HfSe4V [Cmmm, No. 65]
functional: WC
net spin moment: 0.2 μB per atom

cubic lead(II) fluoride
functional: PBE
lowest zone-centre optic mode frequency (negative when imaginary): 94.28 1/cm
average high-frequency dielectric constant: 3.283
n_avg (long-wavelength limit, mean over directions): 1.812
refractive index difference ne − no: 0.000
expt.: electronic permittivity 2.9 (fluorite, approximate value), refractive index 1.7649 (cubic, single crystal, at 600 nm)

calcite-type aluminum orthoborate [R-3c, No. 167]
functional: r2SCAN
direction-averaged hole mass mh (harmonic mean): 1.287 mₑ

NiRu [P4/mmm, No. 123]
functional: PET-OMat-S (machine-learned potential)
lowest zone-centre optic mode frequency (negative when imaginary): 180.9 1/cm

NaAlGe [F-43m]
functional: PBEsol
density ρ: 3.228 g cm⁻³
mean NN distance: 2.736 Å
lattice parameter along the a axis: 6.318 Å
average Na-site bond length (4 nearest neighbors): 2.736 Å

K3NbO8 [I-42m]
functional: HSE06@PBE
calculated bandgap: 5.1 eV

AlMg2Tl [F-43m, No. 216]
functional: r2SCAN
remark: doubtful
average vF: 9.280 10⁵ m/s

Al2GaO6Sc [R3, No. 146]
functional: MACE-MPA-0 (machine-learned potential)
remark: without LO-TO splitting
highest optical phonon frequency at Γ: 686 1/cm

RbH (rubidium hydride) [P6_3/mmc, No. 194]
functional: LDA
volume: 29 Å3/atom
expt.: RbH (Fm-3m): volume 27.35 Å³/atom (298 K, diffraction)

La2N2S2Sn [P-6m2, No. 187]
functional: PBE
volume: 21 Å3/atom

ordered InSe0.5S0.5 [R3m, No. 160], uniaxially strained by -0.75% along [0001]
functional: PET-OMat-S+D3(BJ) (machine-learned potential)
remark: without LO-TO splitting
highest optical phonon frequency at Γ: 258 1/cm

CMoSZr [P3m1, No. 156], P3m1 ordered phase, 50% dissimilar pairs
functional: PBEsol
volume: 14 Å3/atom

AuCuSn2 [P-3m1, No. 164]
functional: optB88-vdW
density of states within about 0.2 eV of the Fermi energy: 0.341 states/eV per atom
average vF: 11.12 10⁵ m/s
modulus of rigidity (Hill average): 24.27 GPa
Hill-averaged Young's modulus: 65.60 GPa
elastic tensor component C11: 94.00 GPa
elastic tensor component C12: 63.73 GPa

ordered Sn0.25Ge0.75 [P3m1, No. 156]
functional: PBEsol+SOC
remark: doubtful: it includes the strain energy of another functional's geometry
ΔEf: 0.1 eV atom⁻¹

AsCd2Cl [P3m1, No. 156]
functional: PBEsol
ΔEf: -0.3 eV atom⁻¹

CuGaSeTe [I2_12_12_1, No. 24]
functional: PBE
calculated direct band gap: 0.171 eV
expt.: CuGaSeTe (I-42d): band gap 1.4 eV (film, optical transmittance and reflectance)

BaO6SnSrV [P3m1, No. 156]
functional: PBEsol
remark: doubtful: it includes the strain energy of another functional's geometry
ΔEf: -2.3 eV atom⁻¹

CoCr4FeS8 [F-43m, No. 216]
functional: PBEsol
remark: not the ground state; doubtful
ΔEf: -0.6 eV atom⁻¹

TlBiS2 [P63/mmc], on the lattice of TlInS2
functional: SevenNet-0 (machine-learned potential)
incompressibility: 64 GPa
expt.: unstrained TlBiS2 (R-3m): bulk modulus 37.6 GPa

Cr2Er2Ge5Mn2 [C2/c, No. 15]
functional: PBE
ΔEf: -0.3 eV atom⁻¹

nevskite (BiSe) [P-3m1], -0.5% biaxial strain in the (0001) plane
functional: r2SCAN+D3(BJ)
volume: 30 Å3/atom
expt.: unstrained BiSe (Fm-3m): volume 26.87 Å³/atom (diffraction)

TiO2 (titanium dioxide) [P4_2/mnm, No. 136], constrained to the SnO2 lattice
functional: PBEsol
elastic tensor component C13: 82.41 GPa
elastic tensor component C33: 237.9 GPa
elastic tensor component C44: 83.55 GPa
Poisson's ratio νH in the Hill approximation: 0.172
vL (polycrystal): 7.160 km s⁻¹
transverse wave speed cT in a polycrystalline solid: 4.508 km s⁻¹
expt.: unstrained TiO2 (P42/mnm): C13 146 GPa; unstrained TiO2 (rutile, P42/mnm): C33 484 GPa (single crystal, 293 K), C44 124 GPa (298 K), Poisson's ratio 0.28, longitudinal speed of sound 9.21 km/s (isotropic polycrystalline average), transverse speed of sound 5.15 km/s (polycrystal)

CuAl2 (copper dialuminide) [I4/mmm, No. 139]
functional: revPBE
calculated bandgap: 0.0 eV
expt.: CuAl2 (CuAl2 type, I4/mcm): band gap 0 eV (a metal, no gap)

PbSrHf2O6 [P4/mmm]
functional: SevenNet-0 (machine-learned potential)
remark: without LO-TO splitting
highest optical phonon frequency at Γ: 760 1/cm